Computed values

According to r2SCAN, alpha-lithium oxide (+4.5% shear strain between [001] and [110]) has a static dielectric constant of 7.0. Experiment gives Li2O (Fm-3m) a static permittivity of 8.06 (by infrared reflectivity, on a single crystal). At the PBEsol level, orthorhombic GaIn2Ir3Hf3Mg3 in Imm2 (remark: doubtful) shows a static dielectric constant of 35.9. According to r2SCAN+D3(BJ)-ATM, rutile SnO2 in P42/mnm has a static dielectric constant of 11.1. When it is measured, the static permittivity is 14 (cassiterite, natural mineral, dielectric-liquid separation method). At the PBEsol level, monoclinic ZrAg2KCsS4 in P2 (-1.2% biaxial strain in the (010) plane) shows a static dielectric constant of 11.7. At the PBEsol level, hexagonal LaAgO2 in P6_3/mmc shows a static dielectric constant of 30.5. At the PBEsol level, TiSiC2 in P63mc (remark: doubtful) shows a static dielectric constant of 24.1. According to PBEsol, NiAs-type BaO in P63/mmc has a static dielectric constant of 26.5. Experimentally, BaO (Fm-3m) has a static permittivity of 34 (298 K). According to PBEsol, monoclinic AlGaB2N4 in Pm has a static dielectric constant of 10.2.